cubic perovskite KNbO$_3$ | DFT (PBE) | compression modulus 175 GPa [measured: KNbO3 (Amm2): bulk modulus = 142 GPa (high-pressure X-ray diffraction)]
cubic CsF$_3$Mn | DFT (PBEsol) (remark: not the ground state) | compression modulus 70 GPa
CdZn3S3Se (Cm) | DFT (PBE) | compression modulus 61 GPa
Si$_4$Ti$_3$Zr (#6) | PET-OMat-S (machine-learned potential) | compression modulus 142 GPa
LuPd2 (I4/mmm) | PET-OMat-S (machine-learned potential) | compression modulus 110 GPa
S$_7$SeZr$_4$ (#160) | PET-MAD-S 1.6 (machine-learned potential) | compression modulus 43 GPa
As$_3$GaIn$_3$N (#25) | PET-OMAD-S (machine-learned potential) | compression modulus 68 GPa
Al$_3$AsSb$_2$ (#8) | PET-OMat-S (machine-learned potential) | compression modulus 54 GPa
antiperovskite CFe$_3$Zn | PET-OMat-S (machine-learned potential) | compression modulus 172 GPa
Ir$_3$NiSi$_4$ (#6) | SevenNet-0 (machine-learned potential) | compression modulus 170 GPa
wurtzite InN (#186) | DFT (PBE) | compression modulus 121 GPa [measured: bulk modulus = 139 GPa (wurtzite, from measured elastic constants)]
AlAsBN (#187) | DFT-LDA | compression modulus 81 GPa